Computed values

Crystal, Space group, System, experiment, Theory, Remark, ω_max(Γ) [cm⁻¹]
TiCrNiAl, F-43m, +1.2% uniaxial strain along [001], -, DFT (PBEsol), without LO-TO splitting, 334
cubic CaHe2TiF6, Fm-3m, with the lattice vectors of CaHe2ZrF6, -, r2SCAN meta-GGA, without LO-TO splitting, 588
α-As2Se3, -, +2.25% equibiaxial strain in (010), -, r²SCAN+D3(BJ), without LO-TO splitting, 282
trigonal InGa4BP6, P3m1, -, -, GFN1-xTB (tight binding), without LO-TO splitting, 648
monoclinic Cd3HgTe4, Pm, -, -, r2SCAN meta-GGA, without LO-TO splitting, 149
TiV4Mo3, P4/mmm, -, -, DFT (PBEsol), without LO-TO splitting, 285
tetragonal SrCuSi3, I4mm, -, -, MACE-MPA-0 (machine-learned potential), without LO-TO splitting, 313
SiBr4, I-42m, at 2 GPa, -, vdW-DF2, without LO-TO splitting, 427
trigonal Pt9MgAl2, P-3m1, with the lattice vectors of Pt9Al2Ga, -, PET-OMat-S (machine-learned potential), without LO-TO splitting, 284
orthorhombic BaMg2O3, Immm, at a pressure of 12 GPa, -, r2SCAN meta-GGA, without LO-TO splitting, 615
rhombohedral AuAlSe2, R-3m, -, -, DFT (PBEsol), without LO-TO splitting, 371
tetragonal Ti2PdAu3, P4mm, with the lattice vectors of Zr2PdAu3, -, r2SCAN meta-GGA, without LO-TO splitting, 211
tetragonal WPd3, I4/mmm, -, -, HSE06 hybrid DFT, without LO-TO splitting, 233
monoclinic MoTiSe2Te2, P2/m, with the lattice vectors of HfTiSe2Te2, -, rVV10, without LO-TO splitting, 233
tetragonal ZrGeO4, I41/a, at a pressure of 5 GPa, "ZrGeO4 (I41/a) at ambient pressure: highest zone-centre phonon 802 cm⁻¹ (powder, Raman spectroscopy)", rigid-ion Morse (force field), without LO-TO splitting, 925
tetragonal RbScO2, I-42d, at a pressure of 3 GPa, -, DFT (PBEsol), without LO-TO splitting, 740
orthorhombic MoNiGe, Imma, -, -, PET-OMat-S (machine-learned potential), without LO-TO splitting, 404
cubic CsInH4, F-43m, -, -, DFT-LDA, without LO-TO splitting, 1633
cubic CTe2, Pa-3, -, -, PET-OMat-S+D3(BJ) (machine-learned potential), without LO-TO splitting, 1079
orthorhombic CaCdCu4O6, Pmm2, +1.5% equibiaxial strain in (100), -, PET-OMAD-S (machine-learned potential), without LO-TO splitting, 600
CaCdPH, R-3m, -, -, SevenNet-l3i5 (machine-learned potential), without LO-TO splitting, 1175
monoclinic Sr2La2O2Te3, C2/m, -, -, SevenNet-l3i5 (machine-learned potential), without LO-TO splitting, 505
tetragonal Mg3Pd2In, P4/mmm, -, -, DFT (PBEsol), without LO-TO splitting, 287
trigonal LiInRuH6, P312, -, -, DFT (PBEsol), without LO-TO splitting, 1953
monoclinic HfTiSe2Te2, Pm, +0.5% equibiaxial strain in (100), -, rVV10, without LO-TO splitting, 248
CsRb3K2As2, P3m1, "+2% uniaxial strain along [0001], other dimensions held", -, r2SCAN meta-GGA, without LO-TO splitting, 127
monoclinic Y2H2SeS3, Pm, uniaxial [010] strain of +0.75%, -, HSE06+D3(BJ), without LO-TO splitting, 2667
orthorhombic BeCdO2, Pmc21, -, -, N12, without LO-TO splitting, 826
cubic Ca6Mg2N, Fm-3m, -, -, r2SCAN meta-GGA, without LO-TO splitting, 336
tetragonal La2AsO2, I4/mmm, with the lattice vectors of Y2AsO2, -, SevenNet-l3i5 (machine-learned potential), without LO-TO splitting, 499
monoclinic Sc6AlGaSi4, C2/m, -, -, PET-OMAD-S (machine-learned potential), without LO-TO splitting, 385
tetragonal Sc2HfTaO, P4/mmm, -, -, DFT (PBEsol), without LO-TO splitting, 478